Within DFT (r2SCAN), As2Hf3Ru3Si (P-62m) is found to have an incompressibility of 213 GPa. Within DFT (r2SCAN), F6MgRb2Zn (Fm-3m) is found to have an incompressibility of 80 GPa. FePZr (Pnma) was studied in DFT-PBEsol, where its incompressibility equals 219 GPa. Within DFT (r2SCAN), Nb7Rh (R-3m) is found to have an incompressibility of 190 GPa. Within r2SCAN+rVV10, Cd2Ge2P3Sb (C2) is found to have an incompressibility of 68 GPa. Within DFT (r2SCAN), ScTi63 (Fmm2) is found to have an incompressibility of 116 GPa. Within DFT (r2SCAN), InIr7 (Fm-3m) is found to have an incompressibility of 326 GPa. Within DFT (r2SCAN), BeCu2SnTe4 (I-42m) is found to have an incompressibility of 53 GPa. AgC27Si26 (F-43m) was studied in DFT (r2SCAN), where its incompressibility equals 222 GPa. Within DFT (r2SCAN), Zr2Co2Zn (P4/mbm) is found to have an incompressibility of 124 GPa. NdOPZn (R-3m) was studied in r2SCAN+rVV10, where its incompressibility equals 108 GPa. Li3O6TiV2 (C2/m) was studied in DFT (r2SCAN), where its incompressibility equals 132 GPa. Within DFT (r2SCAN), Mo3Co3N (Fd-3m) is found to have an incompressibility of 257 GPa. As measured, it has a bulk modulus of 350 GPa (powder, X-ray diffraction in a diamond anvil cell). Within DFT (r2SCAN), BaPdS2 (Cmcm) is found to have an incompressibility of 45 GPa. Within DFT (r2SCAN), Ca6K2O15Si4 (P2/c) is found to have an incompressibility of 99 GPa. Within DFT (r2SCAN), Ce2Ni4AlSi3 (P-4m2) is found to have an incompressibility of 126 GPa.